Calculated properties

F3HgPb (Cmce, No. 64) / r2SCAN / E_form: -2.04 eV atom⁻¹
AlLiS4Zn2 (Pmn2_1, No. 31) / r2SCAN / ρ: 3.09 g/cm3 / energy relative to the most stable decomposition products: 5 meV per atom / E_coh per atom: 3.71 eV atom⁻¹
NaReO4 (P-43m) / r2SCAN / shear modulus G: 6.4 GPa / Young's modulus E: 18 GPa
AgCsSe4W (I-4, No. 82) / HSEsol / calculated bandgap energy: 2.11 eV
potassium hexafluorochromate(IV) (K2CrF6) (P6_3mc, No. 186) / r2SCAN+rVV10 / E_form: -3.06 eV atom⁻¹
BaBiCsO6W (F-43m, No. 216) / HSE06 / calculated bandgap energy: 3.31 eV
GeMn4P3Sr2 (P3m1, No. 156) / r2SCAN / E_form: -0.81 eV atom⁻¹
Ag2Ca2In (P4/mbm, No. 127), element: H / r2SCAN / mean binding energy of the H atoms taken up on filling: 0.20 eV
cesium dititanate (Cs2Ti2O5) (Fdd2, No. 43) / r2SCAN+U / total magnetic moment per atom: 0.00 μB per atom
LiO3U (Cmcm, No. 63) / r2SCAN / ρ: 8.24 g/cm3 / energy relative to the most stable decomposition products: 108 meV per atom / E_coh per atom: 6.19 eV atom⁻¹
Ba2CoF6 (I4/mmm, No. 139) / r2SCAN / total magnetic moment per atom: 0.00 μB per atom
CuFeSSe (Cmm2, No. 35) / r2SCAN / total magnetic moment per atom: 0.00 μB per atom
BrClPt (Cm, No. 8) / r2SCAN+D4 / ρ: 6.62 g/cm3
UO3 (Pm-3m) / HSE06 / calculated min. direct gap: 3.60 eV; vs experiment: UO3 (P21): band gap 2.17 eV (experimental value quoted from Idriss)
As2Li4Yb (R-3m, No. 166) / r2SCAN+rVV10 (remark: the magnetic order is undecided) / total magnetic moment per atom: 0.01 μB per atom
AgBi2ClS3 (P2_1/m, No. 11) / r2SCAN / total magnetic moment per atom: 0.00 μB per atom
hexagonal niobium diboride / PBE / E_form: -0.73 eV atom⁻¹; vs experiment: formation enthalpy -59 kcal/mol (298 K)
Al6Pt5Y3 (Immm, No. 71) / a learned potential, quasi-harmonic to first order, on a structure that the potential relaxed and DFT didn't / MLIP-predicted CLTE at room temperature, averaged over the three axes: 9.4 ×10⁻⁶ K⁻¹ / average coefficient of linear thermal expansion between 300 and 1000 K from a machine-learned interatomic potential: 9.9 ×10⁻⁶ K⁻¹ / MLIP-predicted mode-averaged Gruneisen parameter at room temperature: 1.77 / thermal pressure coefficient at room temperature from a machine-learning potential: 3.85 MPa/K / axial thermal expansivity along a at room temperature using a machine-learned force field: 9.1 ×10⁻⁶ K⁻¹ / MLIP-predicted axial thermal expansion coefficient α_b at room temperature: 6.4 ×10⁻⁶ K⁻¹
BHfIr6Ti (P4/nmm, No. 129) / r2SCAN / bulk modulus: 305 GPa
rubidium trifluoromanganate (RbMnF3) (P6_3/mmc, No. 194) / r2SCAN+U / calculated min. direct gap: 4.21 eV
Ni3PdS4 (P4_2/m, No. 84) / r2SCAN / total magnetic moment per atom: 0.00 μB per atom
Cu2Fe4K4O9 (C2, No. 5) / r2SCAN / E_form: -1.55 eV atom⁻¹
As2O6Sr (P-31m, No. 162) / r2SCAN / ρ: 4.93 g/cm3 / energy relative to the most stable decomposition products: -93 meV per atom / E_coh per atom: 4.66 eV atom⁻¹
Sc2RuAl (P4/mmm) / PBE / atomic volume: 18.1 Å³/atom
AgBiCl2Se (Cmcm, No. 63), gap: HSE06, wavelength: 589, thickness: 500 / r2SCAN+rVV10 with independent particles and HSE06's gap / IPA optical dielectric constant: 6.77
CsLa2CuS4 (C2/m) / HSE06 / calculated bandgap energy: 2.70 eV
CrAs2O7 (C2/c) / r2SCAN+U / E_form: -1.45 eV atom⁻¹
GeLi8Mg (R3m, No. 160) / PBE / ρ: 1.39 g/cm3 / energy relative to the most stable decomposition products: 36 meV per atom / E_coh per atom: 1.95 eV atom⁻¹ / electronic DOS g(E_F): 0.30 per eV per atom
ScCrC2 (Pmmn) / r2SCAN / E_form: -0.37 eV atom⁻¹
Cl7La2Tl (P1, No. 1) / HSE06 / calculated min. direct gap: 5.59 eV / ρ: 3.49 g/cm3
Br5SrTl3 (P2_12_12_1, No. 19) / HSE06 / calculated min. direct gap: 4.07 eV
CsNa2O4V (I-42m, No. 121) / HSE06 / calculated bandgap energy: 5.19 eV